DFT results

ScCu9In2 in R-3m was studied in DFT (r2SCAN), where its volume per atom equals 14.1 Å³/atom.
TaRuPtCu in F-43m was studied in DFT (r2SCAN), where its average Ta Bader charge equals 1.60 e, its average Ru Bader charge equals -0.54 e, its average Pt Bader charge equals -1.19 e and its average Cu Bader charge equals 0.13 e.
CaLaGa3OS6 in P21 was studied in DFT (r2SCAN), where its volume per atom equals 22.0 Å³/atom.
Within hybrid DFT (HSE06), Ag5PS4Cl2 in Amm2 is found to have a calculated bandgap energy of 2.58 eV. Experiment gives Ag5PS4Cl2 (Amm2) an optical gap of 2.71 eV (at room temperature, by diffuse reflectance).